How well do first-principles methods describe BaZnSbF (P4/nmm)?

Lattice constant a
- calculated, PBEsol: 4.403 Å
- calculated, PBE: 4.482 Å
- calculated, r²SCAN: 4.447 Å
- measured: 4.438 Å (293 K, diffraction)
- measured: 4.436 Å (295 K, powder XRD)

Volume
- calculated, HSE06: 24.4 Å³/atom
- calculated, PBEsol+D3(BJ): 22.35 Å³/atom
- calculated, PET-MAD-S 1.6 (machine-learned potential): 24.07 Å³/atom
- calculated, LAK: 25.23 Å³/atom
- calculated, vdW-DF-C09: 22.91 Å³/atom
- calculated, LDA: 22.46 Å³/atom
- calculated, r2SCAN+rVV10: 23.69 Å³/atom
- calculated, PBEsol: 23.29 Å³/atom
- calculated, PET-OMAD-S (machine-learned potential): 23.38 Å³/atom
- calculated, PET-MAD-S 1.6+D3(BJ) (machine-learned potential): 23.59 Å³/atom
- calculated, PBE: 24.7 Å³/atom
- calculated, r²SCAN: 24.2 Å³/atom
- calculated, SevenNet-0 (machine-learned potential): 24.52 Å³/atom
- measured: 24.08 Å³/atom (293 K, diffraction)

Lattice constant c
- calculated, r²SCAN: 9.621 Å
- calculated, PBE: 9.839 Å
- calculated, PBEsol: 9.611 Å
- measured: 9.779 Å (powder)
- measured: 9.818 Å (295 K, powder XRD)